Simulation summary

formula	space group	system	method	remark	result	measured
Cd6HgS3Te4	R3m	neutral S-on-Te antisite (site 3 of 4), 42-atom cell	HSE06	-	theoretical widest gap near the Fermi level 0.489 eV; theoretical gap between filled and empty levels 0.489 eV	-
2H-SiC	P6$_3$mc	-	RS-DDH	-	theoretical widest gap near the Fermi level 3.302 eV; theoretical gap between filled and empty levels 3.302 eV	band gap = 3.2 eV (2H)
Cd$_2$HgZnS$_4$	Pm	In$_{\mathrm{Hg}}$ center, 1/4 substitution	HSE06	-	theoretical widest gap near the Fermi level 1.725 eV; theoretical gap between filled and empty levels 0.000 eV	-
c-Hf$_3$N$_4$	-	-	WC	-	theoretical widest gap near the Fermi level 1.031 eV; theoretical gap between filled and empty levels 1.031 eV	band gap = 1.8 eV (cubic Th3P4 type, nearly direct; spectroscopy combined with theory, soft X-ray spectroscopy)
NbNi3Se4	P-43m	Pt substituting for Ni, 1 in 12	r2SCAN0	-	theoretical widest gap near the Fermi level 1.508 eV; theoretical gap between filled and empty levels 1.508 eV; net spin moment of the cell 12 μB; largest spin moment on one atom 1.485 μB	-
In$_3$Al$_3$PAs$_5$	R3	Va$_{\mathrm{In}}^{×}$ center, 24-atom supercell	r2SCANh	doubtful: the moment doesn't fit the electron count, so bands are partly filled on this k-mesh	theoretical widest gap near the Fermi level 0.790 eV; theoretical gap between filled and empty levels 0.000 eV; net spin moment of the cell 2 μB; largest spin moment on one atom 0.447 μB	-
Lu$_2$Si$_2$O$_7$	C2/m	Ni$_{\mathrm{Si}}$ center, 1/6 substitution	r2SCAN	-	theoretical widest gap near the Fermi level 2.782 eV; theoretical gap between filled and empty levels 0.435 eV	undoped Lu2Si2O7 (C2/m): optical gap = 7.15 eV (10 K, exciton peak in synchrotron VUV luminescence excitation)
Hf$_4$ZrS$_6$Se$_4$	P3m1	-	DD-r2SCANH+SOC	-	theoretical widest gap near the Fermi level 1.312 eV; theoretical gap between filled and empty levels 1.312 eV	-
Cd3ZnS3Te	P1	-	r2SCAN0	-	theoretical widest gap near the Fermi level 2.397 eV; theoretical gap between filled and empty levels 2.397 eV	-
Pb$_3$SSe$_2$	C2/c	-	r2SCAN	-	theoretical widest gap near the Fermi level 0.669 eV; theoretical gap between filled and empty levels 0.669 eV	-
NiHgF$_6$	R$\bar{3}$	Va$_{\mathrm{Hg}}^{×}$ center, 32-atom supercell	HSE06	-	theoretical widest gap near the Fermi level 2.321 eV; theoretical gap between filled and empty levels 0.000 eV; net spin moment of the cell 2 μB; largest spin moment on one atom 0.263 μB	-
Hf$_2$Zr$_2$S$_3$Se$_5$	P1	-	B1WC	-	theoretical widest gap near the Fermi level 1.082 eV; theoretical gap between filled and empty levels 1.082 eV	-
galena (PbS)	Fm-3m	Mn substituting for Pb, 1 in 16	LDA	-	theoretical widest gap near the Fermi level 0.320 eV; theoretical gap between filled and empty levels 0.320 eV	undoped PbS (Fm-3m): band gap = 0.41 eV (bulk)
Ba$_2$LaTaO$_6$	R$\bar{3}$	Sc$_{\mathrm{Ba}}$ center, 1/8 substitution	HSE06	-	theoretical widest gap near the Fermi level 3.829 eV; theoretical gap between filled and empty levels 1.256 eV; net spin moment of the cell 1 μB; largest spin moment on one atom 0.356 μB	-
InGa$_4$AlP$_6$	Pmm2	-	BLYP+D3	-	theoretical widest gap near the Fermi level 1.593 eV; theoretical gap between filled and empty levels 1.593 eV	-
Hg$_2$SSe	I$\bar{4}$2d	Va$_{\mathrm{Hg}}^{×}$ center, 32-atom supercell	HSE06	-	theoretical widest gap near the Fermi level 0.428 eV; theoretical gap between filled and empty levels 0.000 eV	-
Cu2ZnSnS4	I-4	Te substituting for S, 1 in 16	r2SCAN	-	theoretical widest gap near the Fermi level 0.424 eV; theoretical gap between filled and empty levels 0.424 eV	-
InGaAl2N4	Pm, #6	neutral N vacancy (VN) (site 3 of 8), cell size N_atoms = 32	r2SCAN	-	theoretical widest gap near the Fermi level 2.055 eV; theoretical gap between filled and empty levels 0.000 eV	-
CdSnPAs	I2$_1$2$_1$2$_1$	Ge$_{\mathrm{As}}$ center, 1/10 substitution	r2SCAN+D3(BJ)	-	theoretical widest gap near the Fermi level 0.347 eV; theoretical gap between filled and empty levels 0.000 eV	-
KCeSiS$_4$	P2$_1$/m	-	LDA+U	doubtful	theoretical widest gap near the Fermi level 2.159 eV	optical gap = 2.68 eV (powder, diffuse reflectance)
RbMgBO$_3$	P2$_1$3	B$_{\mathrm{i}}^{×}$ center, 24-atom supercell	DD-RSH-CAM	-	theoretical widest gap near the Fermi level 4.561 eV; theoretical gap between filled and empty levels 3.861 eV; net spin moment of the cell 1 μB; largest spin moment on one atom 0.123 μB	-
MoO$_3$	P1	-	HSE06	-	theoretical widest gap near the Fermi level 2.738 eV; theoretical gap between filled and empty levels 2.738 eV	MoO3 (α): band gap = 3.0 eV (approximate, reported values vary from 2.7 to 3.2 eV)
Ga6P2As3Sb	Pmm2	neutral Ga vacancy (site 3 of 4), 24-atom cell	r2SCAN+SOC	-	theoretical widest gap near the Fermi level 0.644 eV; theoretical gap between filled and empty levels 0.000 eV	-
GaAl3P2As2	Amm2	-	r2SCAN	-	theoretical widest gap near the Fermi level 1.572 eV; theoretical gap between filled and empty levels 1.572 eV	-
post-perovskite NaZnF$_3$	Cmcm	-	DD-RSH-CAM	-	theoretical widest gap near the Fermi level 11.09 eV; theoretical gap between filled and empty levels 11.09 eV	-
Be$_2$SnSiP$_4$	I$\bar{4}$	In$_{\mathrm{Si}}$ center, 1/5 substitution	HSE06	-	theoretical widest gap near the Fermi level 1.593 eV; theoretical gap between filled and empty levels 0.000 eV	-
NaP$_2$SbS$_6$	P2$_1$	As$_{\mathrm{P}}$ center (site 1 of 2), 1/8 substitution	PBEsol	-	theoretical widest gap near the Fermi level 1.988 eV; theoretical gap between filled and empty levels 1.988 eV	-
K$_2$NaIrH$_6$	Fm$\bar{3}$m	Pt$_{\mathrm{Ir}}$ center, 1/4 substitution	MS2	-	theoretical widest gap near the Fermi level 2.169 eV; theoretical gap between filled and empty levels 0.000 eV	-
YSc4AlN6	Cm	neutral N vacancy (next to 2 Al and 4 Sc), 24-atom cell	r2SCAN	-	theoretical widest gap near the Fermi level 0.267 eV; theoretical gap between filled and empty levels 0.000 eV	-
Li$_3$AlGa$_2$O$_6$	Cm	Va$_{\mathrm{O}}^{×}$ center (site 3 of 4), 36-atom supercell	MS-PBEl	-	theoretical widest gap near the Fermi level 1.947 eV; theoretical gap between filled and empty levels 1.947 eV	-
double perovskite Sr$_2$AlTaO$_6$	Fm$\bar{3}$m	Sn$_{\mathrm{Ta}}$ center, 1/4 substitution	vdW-DF-cx	-	theoretical widest gap near the Fermi level 3.690 eV; theoretical gap between filled and empty levels 0.000 eV	-
Lu$_2$Sn$_2$O$_7$	Fd$\bar{3}$m	Dy$_{\mathrm{Lu}}$ center, 1/8 substitution	HSE06	doubtful	theoretical widest gap near the Fermi level 4.386 eV	-